DFT results

Compound	Space group	System	experimental value	Method	Remark	Highest zone-center phonon [cm⁻¹]
In	Cmce	-	-	PBE+D3	without LO-TO splitting	151
ScB2C2	P4/mbm	-	-	LDA	without LO-TO splitting	1445
HfWMoC<sub>2</sub>	R3m, #160	-	-	PET-MAD-S 1.6 (machine-learned potential)	without LO-TO splitting	571
γ-CuBr	F-43m	at 1 GPa	CuBr (F-43m) at ambient pressure: highest zone-centre phonon 138 cm⁻¹ (single crystal, 80 K, Raman)	PBEsol	without LO-TO splitting	153
TiN (titanium nitride)	-	under uniaxial strain of +1.6% in the [111] direction	-	PBEsol	without LO-TO splitting	529
wurtzite CdTe	P63mc	at 4.5 GPa	CdTe (F-43m) at ambient pressure: highest zone-centre phonon 141 cm⁻¹ (Raman scattering)	PBEsol	without LO-TO splitting	169
Li<sub>2</sub>RhGa	F-43m, #216	-	-	PBEsol	without LO-TO splitting	444
InGaAlP<sub>3</sub>	Imm2, #44	-	-	GFN1-xTB (tight binding)	without LO-TO splitting	380
calcite-type magnesium carbonate	-	-	highest zone-centre phonon 1446 cm⁻¹ (single crystal, Raman)	PBEsol	without LO-TO splitting	1448
greenockite (cadmium sulphide)	-	external pressure of 4.5 GPa	CdS (F-43m): highest zone-centre phonon 246 cm⁻¹ (film, 4.1 nm, 100 K, in situ resonant Raman)	PBEsol	without LO-TO splitting	325
defect chalcopyrite HgAl<sub>2</sub>Te<sub>4</sub>	-	-	-	PET-OMAD-S (machine-learned potential)	without LO-TO splitting	330
cubic rhenium trioxide	-	external pressure of 15 GPa	-	SevenNet-0 (machine-learned potential)	without LO-TO splitting	707
NiAgCu<sub>2</sub>	I4/mmm, #139	-	-	PBEsol	without LO-TO splitting	249
NaCuSi	P6<sub>3</sub>/mmc, #194	-	-	PET-MAD-S 1.6 (machine-learned potential)	without LO-TO splitting	362
hexagonal niobium diboride	-	under uniaxial strain of +1% in the [0001] direction	-	PBEsol	without LO-TO splitting	822
alpha-Ti	P63/mmc	-	-	GFN1-xTB (tight binding)	without LO-TO splitting	303